Formula & Symmetry & System & Method & Computed band gap [eV] & experiment \\
\hline
ordered GaTe0.5Se0.5 & R3m & -2.4% (0001) biaxial strain & HSE06@PBE & 1.37 & GaTe0.5Se0.5 (alloy, monoclinic, C2/m): band gap = 1.8 eV (nanostructure, photoluminescence) \\
BaTiO3 & Amm2 & +3% [100] uniaxial strain & GW (G₀W₀@PBE) & 3.70 & BaTiO3 (P4mm): band gap = 3.1 eV (undoped, approximate) \\
InAlPSb & Pmm2 & -1.2% uniaxial strain along [001] & HSE06@PBE & 0.90 & - \\
PtTe2 & - & two-dimensional (2D) nanosheet & DFT-PBEsol & 0.71 & - \\
MoReSe4 & P-6m2 & at 1.5 GPa & DFT (LDA) & 0.00 & - \\
Ga7As3PSb3 & P1 & - & HSE06+D3(BJ) & 0.85 & - \\
Rb3BrI2 & P4/mmm & - & DFT-r2SCAN & 4.20 & - \\
CsKTeCl6 & F-43m & +4.5% (111) biaxial strain & DFT-PBEsol & 2.70 & - \\